When C17H17NO [P21] is calculated with r2SCAN+rVV10, the Pugh ratio (K/G) is 2.71, the longitudinal speed of sound is 3.79 km/s, the shear wave velocity is 1.88 km/s, the average sound velocity is 2.11 km/s, the θ_Debye is 303 K and the minimum lattice thermal conductivity is 0.97 W m-1 K-1.
We ran DFT (r2SCAN) on Fe4Pd15Pt [P4/mmm] and found that its magnetization M is 0.94 μB/atom.
When C14H15Cl2NS [P-1] is calculated with r2SCAN+rVV10, the elastic stiffness constant C45 is 0.5 GPa, the elastic stiffness constant C46 is 0.3 GPa and the elastic stiffness constant C56 is -0.1 GPa.
We ran r2SCAN shifted to the HSE06 gap on orthorhombic perovskite LaGaO3 and found that its optical absorption edge at 1 μm⁻¹ (direct transitions only) is 5.59 eV, its calculated onset energy in excess of the band gap E_g is 0.17 eV, its optical absorption edge at 10 μm⁻¹ (direct transitions only) is 6.24 eV, its direct absorption coefficient at 589 nm is 0.00 per μm and its limiting efficiency of a 0.5-micrometre-thick solar cell based on the direct absorption spectrum is 0.0 %.
We ran hybrid DFT (HSE06) on Rb2NaPu3O12 [R-3m] and found that its calculated direct band gap is 2.56 eV.
When orthorhombic perovskite NaFeF3 is calculated with r2SCAN+U, the volume is 12.1 Å^3/atom. Experimentally, NaFeF3 (Cmcm) has a volume of 11.95 Å³/atom (300 K, diffraction).
We ran r2SCAN+U+rVV10 on Mn3PdO8 [R-3m] and found that its elastic stiffness constant C11 is 350 GPa, its elastic stiffness constant C12 is 74.2 GPa, its elastic stiffness constant C13 is 26.3 GPa, its elastic stiffness constant C33 is 50.2 GPa, its elastic stiffness constant C44 is 14.9 GPa and its elastic stiffness constant C14 is 3.6 GPa.
We ran DFT (r2SCAN) on NdCoC2 [Cc] and found that its Nd 5d PDOS at E_F (states/eV/Nd atom) is 0.13, its Co 3d PDOS at E_F (states/eV/Co atom) is 0.34 and its C 2p PDOS at E_F (states/eV/C atom) is 0.057.